Calculated properties

crystal & symmetry & case & lab value & functional & remark & result \\
\hline
rhombohedral GeSe & - & - & GeSe (gamma, hexagonal layered, P63mc): highest zone-centre phonon = 269 cm⁻¹ (Raman spectroscopy) & r2SCAN+rVV10 & without LO-TO splitting & maximum zone-center phonon frequency (no LO-TO splitting) 171 cm-1 \\
Sr2HfSnO6 & No. 87 & - & - & RPBE & doubtful & directional harmonic mean hole mass ⟨1/mh*⟩⁻¹ 2.221 m0 \\
CaHfPt2 & No. 38 & - & - & DFT (PBE) & - & electronic density of states near the Fermi level (within about 0.2 eV) 0.503 states/eV per atom; mean Fermi velocity ⟨vF⟩ 4.581 10⁵ m/s \\
ZnSiO3 & No. 72 & initial space group: Ibam & - & HSE06@PBE & - & theoretical direct gap Eg,dir 5.595 eV \\
WTiSe4 & P-6m2 & - & - & DFT-LDA & doubtful: it includes the strain energy of another functional's geometry & formation energy from the elements -0.80 eV per atom \\
NiCu2Zn & No. 123 & - & - & DFT-LDA & without LO-TO splitting & maximum zone-center phonon frequency (no LO-TO splitting) 300 cm-1 \\
ZnI2 & No. 137 & - & - & rVV10 & - & electron band mass 0.21 m0 \\
Pb & No. 225 & - & - & DFT-LDA & - & Fermi-level density of states 0.480 states/eV per atom; mean Fermi velocity ⟨vF⟩ 14.64 10⁵ m/s \\